First-principles data

monoclinic Al2PAs in Cm
functional: GFN1-xTB (tight binding)
polycrystalline shear modulus in the Voigt-Reuss-Hill approximation: 33.29 GPa
polycrystalline Young's modulus (Hill): 85.97 GPa

NaY2Zn8In in Pmm2
functional: PET-MAD-S 1.6 (machine-learned potential)
polycrystalline shear modulus in the Voigt-Reuss-Hill approximation: 27.67 GPa
polycrystalline Young's modulus (Hill): 72.22 GPa
Poisson's ratio νH in the Hill approximation: 0.305
vL (polycrystal): 3.978 km/s
shear sound speed (polycrystalline): 2.107 km/s
Debye temperature from elastic constants: 264.5 K

LaGaO3 in Pm-3m
functional: DFT (PBEsol)
polycrystalline shear modulus in the Voigt-Reuss-Hill approximation: 109.2 GPa
polycrystalline Young's modulus (Hill): 276.2 GPa
elastic stiffness coefficient c11: 335.9 GPa
elastic stiffness coefficient c12: 124.8 GPa
elastic stiffness coefficient c44: 111.8 GPa

trigonal Cs2SnF6 in P-3m1
functional: DFT (PBE)
polycrystalline shear modulus in the Voigt-Reuss-Hill approximation: 8.05 GPa
polycrystalline Young's modulus (Hill): 21.14 GPa
elastic stiffness coefficient c11: 35.78 GPa
elastic stiffness coefficient c12: 15.27 GPa
elastic stiffness coefficient c13: 11.56 GPa

Ga4AlAs2Sb3 in R3m
functional: PET-MAD-S 1.6 (machine-learned potential)
polycrystalline shear modulus in the Voigt-Reuss-Hill approximation: 32.73 GPa
polycrystalline Young's modulus (Hill): 81.89 GPa
elastic stiffness coefficient c11: 101.7 GPa
elastic stiffness coefficient c12: 32.34 GPa
elastic stiffness coefficient c13: 27.61 GPa
elastic stiffness coefficient c33: 114.9 GPa

rhombohedral CdSnP2 in R3m
functional: PET-OMAD-S (machine-learned potential)
polycrystalline shear modulus in the Voigt-Reuss-Hill approximation: 22.47 GPa
polycrystalline Young's modulus (Hill): 59.82 GPa
elastic stiffness coefficient c11: 96.81 GPa
elastic stiffness coefficient c12: 51.82 GPa
elastic stiffness coefficient c13: 34.10 GPa
elastic stiffness coefficient c33: 99.20 GPa

rhombohedral SiGe in R3
functional: GFN1-xTB (tight binding)
polycrystalline shear modulus in the Voigt-Reuss-Hill approximation: 40.71 GPa
polycrystalline Young's modulus (Hill): 100.8 GPa
elastic stiffness coefficient c11: 127.1 GPa
elastic stiffness coefficient c12: 39.27 GPa
elastic stiffness coefficient c13: 38.04 GPa
elastic stiffness coefficient c33: 96.38 GPa

trigonal ScCu2AlO4 in P-3m1
functional: r2SCAN meta-GGA
polycrystalline shear modulus in the Voigt-Reuss-Hill approximation: 60.39 GPa
polycrystalline Young's modulus (Hill): 161.3 GPa
elastic stiffness coefficient c11: 239.9 GPa
elastic stiffness coefficient c12: 83.51 GPa
elastic stiffness coefficient c13: 105.2 GPa

cubic BiF3 in Pm-3m
functional: PET-OMAD-S (machine-learned potential)
polycrystalline shear modulus in the Voigt-Reuss-Hill approximation: 22.30 GPa
polycrystalline Young's modulus (Hill): 60.01 GPa
elastic stiffness coefficient c11: 170.1 GPa
elastic stiffness coefficient c12: 12.18 GPa
elastic stiffness coefficient c44: 5.95 GPa
Poisson's ratio νH in the Hill approximation: 0.346

tetragonal SrAlS2F in P4/mmm
functional: DFT (PBEsol)
polycrystalline shear modulus in the Voigt-Reuss-Hill approximation: 58.01 GPa
polycrystalline Young's modulus (Hill): 142.5 GPa
elastic stiffness coefficient c11: 158.1 GPa
elastic stiffness coefficient c12: 64.74 GPa
elastic stiffness coefficient c13: 42.87 GPa

GaSb
functional: DFT (PBEsol)
polycrystalline shear modulus in the Voigt-Reuss-Hill approximation: 31.17 GPa
polycrystalline Young's modulus (Hill): 77.83 GPa
elastic stiffness coefficient c11: 80.95 GPa
elastic stiffness coefficient c12: 36.90 GPa
elastic stiffness coefficient c44: 39.33 GPa
Poisson's ratio νH in the Hill approximation: 0.248
measured: shear modulus = 34.2 GPa (isotropic average of measured elastic constants), Young's modulus = 76 GPa (sphalerite), C11 = 89.7 GPa (single crystal, 298 K, adiabatic), C12 = 41.43 GPa (zinc blende), C44 = 43 GPa, Poisson's ratio = 0.248 (isotropic average of measured elastic constants)

monoclinic Ta2Nb3C5 in C2/m
functional: MACE-MPA-0 (machine-learned potential)
polycrystalline shear modulus in the Voigt-Reuss-Hill approximation: 195.1 GPa
polycrystalline Young's modulus (Hill): 494.5 GPa
Poisson's ratio νH in the Hill approximation: 0.267
vL (polycrystal): 7.737 km/s
shear sound speed (polycrystalline): 4.361 km/s
Debye temperature from elastic constants: 642.9 K